Calculated properties

| compound | system | theory | volume [Å³/atom] | experiment |
|---|---|---|---|---|
| sinoite (Si2N2O) | under biaxial strain of -3% in the (010) plane | DFT-PBEsol | 11.4 | unstrained Si2N2O (Cmc21): volume = 11.82 Å³/atom (diffraction) |